Simulation summary

SnGe3S2TeSe [Pm], 2 + 2 superlattice
functional: rev-vdW-DF2
atomic volume: 24.6 Å³/atom

PdPtSi [I-4m2, #119]
functional: PBEsol
a-axis lattice constant: 4.034 Å
unit cell dimension c: 5.618 Å
ρ: 11.97 g/cm3
mean nearest-neighbour distance: 2.458 Å
mean separation ⟨d⟩ between palladium and its 4 closest neighbors: 2.458 Å

W [Im-3m]
functional: PBE+SOC
atomic volume: 16.2 Å³/atom
experiment: volume 15.85 Å³/atom (diffraction)

LuCsS2 [R-3m, #166]
functional: SevenNet-l3i5 (machine-learned potential)
E_form: -1.82 eV per atom

BiAsSe2Te, two-dimensional structure, double layer, interlayer rotation 180°, Te at the Bi top site
functional: HSEsol
remark: doubtful
electron affinity (EA): 5.38 eV

ScTaO4 [Cmmm]
functional: PBE
a-axis lattice constant: 6.720 Å
cell parameter along the b axis: 6.940 Å
unit cell dimension c: 3.137 Å
ρ: 6.580 g/cm3
mean nearest-neighbour distance: 2.013 Å
mean separation ⟨d⟩ between tantalum and its 6 closest neighbors: 2.013 Å

beta-W-type InNb3
functional: PBEsol
average DOS within approximately ±0.4 eV of the Fermi level: 1.309 states/eV per atom

C15 YIr2 [Fd-3m]
functional: revPBE
remark: doubtful: it includes the strain energy of another functional's geometry
E_form: -0.77 eV per atom
experiment: formation enthalpy -178 kJ/mol (give or take 0.029, by direct-synthesis calorimetry)

Y3Ge2F [P-4m2, #115]
functional: PBEsol
average DOS within approximately ±0.4 eV of the Fermi level: 0.667 states/eV per atom

WMoS2Te2 [P3m1]
functional: GW (G0W0@PBE)
calculated band gap: 0.77 eV

AlInAs2 [Pmc21, #26]
functional: r²SCAN
atomic volume: 25.5 Å³/atom

RhYAs [I41md, #109]
functional: LAK
average DOS within approximately ±0.4 eV of the Fermi level: 0.442 states/eV per atom

GaAlPAs [Pmm2, #25], 3/3 SL
functional: HSE06@PBE
calculated band gap: 1.83 eV

CrFeN2 [P3m1]
functional: PBE
a-axis lattice constant: 3.022 Å
unit cell dimension c: 5.085 Å
ρ: 5.608 g/cm3
mean nearest-neighbour distance: 1.858 Å
mean separation ⟨d⟩ between nitrogen and its 4 closest neighbors: 1.871 Å

Ga2TeSe, two-dimensional structure
functional: PBE+D3(BJ)
calculated band gap: 1.28 eV

Sn2Pt3TeS [R3m, #160]
functional: MACE-MPA-0 (machine-learned potential)
remark: doubtful: it relaxed to a cell whose proportions differ from the given one's by over 8%
E_form: -0.28 eV per atom